DFT results

Calculations on Sc₂TaPO₈ (Cmmm) (at 6 GPa) with r²SCAN+rVV10 yield a theoretical E_gap of 1.93 eV.
With LDA (VWN), we obtain for Y₂InAlN₄ (C2/m) a theoretical E_gap of 1.47 eV.
Calculations on Hf₃Zr₃GeSi₂ (P6̄2m) (+1% biaxial strain in the (11-20) plane) with HSE06 yield a theoretical E_gap of 0.00 eV.
Calculations on LiVTe₂ (P6₃/mmc) with mTASK yield a theoretical E_gap of 0.51 eV.
With LDA+SOC, we obtain for Hf₃IrAu₂Al₃ (P6̄2m) (at 12 GPa) a theoretical E_gap of 0.00 eV.
Calculations on In₂Al₄As₅Bi (P3m1) (-2.25% biaxial strain in the (0001) plane) with OFR2 yield a theoretical E_gap of 0.00 eV.
With M11-L, we obtain for B₅PAs₂Sb₂ (I4̄m2) a theoretical E_gap of 0.79 eV.
With PBEsol, we obtain for Mg7MnO8 (P4/mmm) a theoretical E_gap of 0.00 eV.
Calculations on BaVAs₂O₈ (C2/m) (-0.5% biaxial strain in the (001) plane) with HSE06 yield a theoretical E_gap of 2.79 eV.
With r²SCAN, we obtain for Co₂Sn (P6₃/mmc) (on the lattice of Co2Ge) a theoretical E_gap of 0.00 eV.
Calculations on C6H18N8O6S2 (P-1) with r²SCAN+D3(BJ) (remark: doubtful: the cell isn't fully relaxed) yield a theoretical E_gap of 3.34 eV.
Calculations on Hf₂Pt₃Cu₃ (Pmmm) with HSE06 yield a theoretical E_gap of 0.00 eV.
Calculations on CrIr₇ (Fm3̄m) (-1.5% biaxial strain in the (111) plane) with PBEsol yield a theoretical E_gap of 0.00 eV.
Calculations on LaAu2GeSb (P4/nmm) with PBEsol yield a theoretical E_gap of 0.00 eV.
With PBEsol, we obtain for Ti₂WPt₃ (P3m1) (at 12 GPa) a theoretical E_gap of 0.00 eV.
With HSE06, we obtain for MgAg₂SnTe₃Se (Ama2) a theoretical E_gap of 0.71 eV.
With GW (G0W0@PBE), we obtain for Sn6H18F2N2Pd (C2/m) (at 3 GPa) a theoretical E_gap of 3.17 eV.
With HISS, we obtain for Si₄CSn₂Ge (P1) (Cm order with 100% unlike pairs) a theoretical E_gap of 0.00 eV.
With LDA, we obtain for RuNi3SiGe (P-6m2) a theoretical E_gap of 0.00 eV.
Calculations on TaZr₄W₅ (P4/mmm) with LDA yield a theoretical E_gap of 0.00 eV.
Calculations on Bi₂TeO₆ (Cmce) (at 3 GPa) with LDA yield a theoretical E_gap of 1.51 eV.
Calculations on C₂Cl₁₆Si₆ (P1̄) (at 4.5 GPa) with revPBE0 yield a theoretical E_gap of 6.56 eV.
Calculations on CdRhBr6 (R-3) with PBEsol+DMFT yield a theoretical E_gap of 0.00 eV.
Calculations on NiCdC₆N₆ (Fm3̄m) with HSE06 yield a theoretical E_gap of 5.18 eV.
With PBEsol, we obtain for GdNiPd₃In (R3m) a theoretical E_gap of 0.00 eV.
With r²SCAN+rVV10, we obtain for Sn2As2Se5 (P-3m1) (P-3m1 order with 29% unlike pairs) a theoretical E_gap of 0.23 eV.
With Hartree-Fock, we obtain for Nb2MoO8 (Cmm2) (-1.2% uniaxial strain along [010]) a theoretical E_gap of 10.61 eV.
Calculations on MnPtTe (R3m) (-0.5% uniaxial strain along [1-100]) with SOGGA yield a theoretical E_gap of 0.00 eV.
With HSE06@PBE, we obtain for double perovskite Ba₂YNbO₆ a theoretical E_gap of 4.91 eV. In the lab, it shows a band gap of 3.8 eV (powder, diffuse reflectance).
With DD-RSH-CAM, we obtain for Cs₄Ag₂PBi (Amm2) a theoretical E_gap of 1.67 eV.
With TPSSh, we obtain for C22H17N (C2) (at 3 GPa) a theoretical E_gap of 3.40 eV.
With SCAN+rVV10, we obtain for Sc₂SiSe (R3̄m) (on the lattice of Sc2SiS) a theoretical E_gap of 0.00 eV.